Computed values

r2SCAN run on Sn₂IF₃ [Cmcm] finished: calculated smallest same-k valence-to-conduction gap with SOC = 2.88 eV
r²SCAN + spin-orbit coupling run on Y6MoO12 [R-3], holes finished: 600 K Seebeck coefficient when doped to 1e+18 carriers per cubic centimeter = 823 μV/K, 600 K Seebeck coefficient when doped to 1e+19 carriers per cubic centimeter = 624 μV/K, 600 K Seebeck coefficient when doped to 1e+20 carriers per cubic centimeter = 426 μV/K, 600 K Seebeck coefficient when doped to 1e+21 carriers per cubic centimeter = 227 μV/K
r2SCAN run on YNi3AuB [P6/mmm] finished: rms vibrational amplitude of yttrium along a single axis at T = 0 K = 0.041 Å, rms vibrational amplitude of nickel along a single axis at T = 0 K = 0.041 Å, rms vibrational amplitude of gold along a single axis at T = 0 K = 0.030 Å, rms vibrational amplitude of boron along a single axis at T = 0 K = 0.058 Å
PBEsol + spin-orbit coupling run on YHf₂N₃ [P3̄m1] finished: Drude plasma frequency in the a direction = 6.9 eV, ħω_p,c = 6.8 eV
r2SCAN run on ZnSiAsP [I2₁2₁2₁] finished: refractive index for light polarized along the a axis = 3.182, n (E ∥ b) = 3.180, nc = 3.209
r²SCAN + spin-orbit coupling run on Cu₃VSeS₃ [R3m], conduction electrons (remark: The undoped crystal's own electrons and holes change the coefficient by 10 μV/K or more up to 10¹⁹ per cm³ at 900 K, and the second set's often at heavier doping and lower temperature too. Those values, of which some even have their sign reversed, hang on the gap, and on giving electrons and holes the same relaxation time. r2SCAN usually makes a gap too narrow. HSE06 gives these bands a gap of 1.88 eV) finished: 900 K Seebeck coefficient when doped to 1e+18 carriers per cubic centimeter = 75 μV/K, 900 K Seebeck coefficient when doped to 1e+19 carriers per cubic centimeter = -591 μV/K, 900 K Seebeck coefficient when doped to 1e+20 carriers per cubic centimeter = -426 μV/K, 900 K Seebeck coefficient when doped to 1e+21 carriers per cubic centimeter = -233 μV/K
r²SCAN+U run on Zn₂VO(PO₄)₂ [I4cm], Zn 2p3/2 XPS peak finished: core-electron binding energy (CEBE) measured from the VB top = 1023.68 eV
r2SCAN run on Al₃O₃(PO₄) [R3m] finished: conduction-band Fröhlich electron–phonon coupling constant = 1.74, electron polaron binding energy = 174 meV, polaron mass for electrons = 0.61 m_0, Fröhlich polaron coupling constant for holes = 4.65, hole polaron stabilization energy = 485 meV, hole-polaron mass m_pol = 11 m_0
r2SCAN run on K3B6O10Cl [R3m] finished: mean atomic volume = 13.0 Å³/atom [experiment: volume 12.99 Å³/atom (296 K, diffraction)]
r2SCAN run on LiTa₃O₈ [P2₁/c] finished: vibrational Helmholtz free energy at 50 K = 70 meV atom⁻¹, vibrational Helmholtz free energy at 100 K = 69 meV atom⁻¹, vibrational Helmholtz free energy at 200 K = 60 meV atom⁻¹, vibrational Helmholtz free energy at 298 K = 44 meV atom⁻¹, vibrational Helmholtz free energy at 600 K = -39 meV atom⁻¹, vibrational Helmholtz free energy at 1000 K = -205 meV atom⁻¹
r2SCAN run on MnPd3O8 [R-3m], at 300 K finished: κL along a = 70 W m-1 K-1, lattice thermal conductivity κl in the b direction = 70 W m-1 K-1, lattice thermal conductivity along the c axis = 67 W m-1 K-1
r²SCAN + spin-orbit coupling run on Cd2Ge2As3P [C2], holes (remark: The undoped crystal's own electrons and holes change the coefficient by 10 μV/K or more up to 10¹⁸ per cm³ at 600 K and up to 10¹⁹ at 900 K, and the second set's often at heavier doping and lower temperature too. Those values hang on the gap, and on giving electrons and holes the same relaxation time. r2SCAN usually makes a gap too narrow. HSE06 gives these bands a gap of 0.83 eV) finished: 300 K Seebeck coefficient when doped to 1e+18 carriers per cubic centimeter = 329 μV/K, 300 K Seebeck coefficient when doped to 1e+19 carriers per cubic centimeter = 175 μV/K, 300 K Seebeck coefficient when doped to 1e+20 carriers per cubic centimeter = 95 μV/K, 300 K Seebeck coefficient when doped to 1e+21 carriers per cubic centimeter = 41 μV/K
r²SCAN+rVV10 and r²SCAN run on K₈SnSb₄ [Fd3̄m] finished: conduction-band Fröhlich electron–phonon coupling constant = 0.597, electron polaron binding energy = 10 meV, polaron mass for electrons = 0.19 m_0, effective LO phonon energy ħω_LO = 17 meV
HSE06 + spin-orbit coupling run on Hf2ZrNiPd3As4 [Pm] finished: thermoelectric power of the undoped crystal at room temperature = -3 μV/K, thermoelectric power of the undoped crystal at 600 K = -4 μV/K, thermoelectric power of the undoped crystal at 900 K = -4 μV/K
r²SCAN+U run on Mn2V3O8 [C2/m] finished: largest phonon frequency in the Brillouin zone = 756 cm^-1, highest zone-centre LO frequency = 756 cm^-1, centroid of the phonon DOS = 368 cm^-1, Debye temperature θD from the average phonon frequency = 705 K, largest frequency gap in the phonon band structure = 0 cm^-1, zero-point energy (ZPE) = 68.4 meV atom⁻¹
r²SCAN+U and HSE06 run on MgNi₄O₈ [R3̄m] finished: ε∞ = 6.67, vibrational part of the static dielectric constant = 3.41, refractive index n = 2.58, n_max − n_min = 0.868, sub-gap reflectivity R = 0.195, electronic contribution to the polarizability = 20.9 Å³ per formula unit